Simulation summary

| crystal | space group | case | measured | theory | result |
|---|---|---|---|---|---|
| Ag2ZnSiO4 | Pc, No. 7 | - | - | DFT-r2SCAN | formation energy per atom -1.60 eV/atom |
| NaMg2Pd2Pt | P4/mmm, No. 123 | compare: mixture | - | PBEsol against the same mixture | PBEsol decomposition energy ΔE_decomp (compound minus competing-phase mixture) 52 meV atom⁻¹ |
| LaAlH6 | R-3m, No. 166 | temperature: 300, doping: 19 | - | DFT-r2SCAN | m*_cond (10¹⁹ electrons/cm³, 300 K) 0.46 m0; complexity factor at room temperature under 10¹⁹ cm⁻³ electron doping 4.6; maximum n-type power factor along the best axis at room temperature (τ = 10 fs) 21.7 μW/(cm K²); hole conductivity effective mass at room temperature and a carrier concentration of 10¹⁹ cm⁻³ 0.92 m0; p-type complexity factor Nv*K* at room temperature and p = 10¹⁹ cm⁻³ 4.2; best-axis power factor S²σ at optimal hole doping at room temperature for a relaxation time of 10 fs 18.2 μW/(cm K²) |
| PtPb4 | P4/nbm, No. 125 | - | volume = 26.55 Å³/atom (diffraction) | DFT-r2SCAN | volume 27.6 Å³/atom |
| CuZnSeBr | Pmmn, No. 59 | - | - | r2SCAN+D4 | m*_DOS,e 0.18 m0; smallest splitting between the lowest and next conduction bands near the conduction band minimum 1.73 eV; minimum directional electron effective mass 0.14 m0; heaviest principal electron mass 0.24 m0; energy of the next band above the CBM at the same k-point, relative to the CBM 1.89 eV; hole density-of-states effective mass 3.94 m0 |
| Nb12SnGe3 | Fm-3 | - | - | anisotropic Eliashberg theory in r2SCAN | superconducting transition temperature from anisotropic Eliashberg theory with the r2SCAN functional 24.7 K |
| Na2Zn2AsP | P-6m2, No. 187 | - | - | DFT-PBEsol | density 3.80 g/cm^3 |
| AgRhS2 | P-3m1 | - | - | DFT-r2SCAN | density 6.63 g/cm^3; cohesive energy of the solid 3.94 eV/atom |
| NaPbF3 | P63, No. 173 | - | - | DFT-r2SCAN | high-frequency dielectric constant ε∞ 2.59; frequency of the softest optical mode at the Brillouin-zone center 76 cm^-1; highest zone-centre phonon wavenumber with the longitudinal-optical (LO) correction 423 cm^-1; mean infrared-active phonon frequency 120 cm^-1 |
| Sc2SnC MAX phase | - | - | - | r2SCAN, from the optical spectrum | plasma frequency of the conduction electrons 4.72 eV |
| In3CrO6 | P1, No. 1 | - | - | r2SCAN+U | largest local moment 2.49 Bohr magnetons; μ_0M_s 0.28 T; lowest energy among non-FM spin configurations, referenced to FM 0.5 meV per magnetic atom |
| O3-NaScO2 | R-3m | - | - | r2SCAN+rVV10 | formation energy per atom -3.16 eV/atom |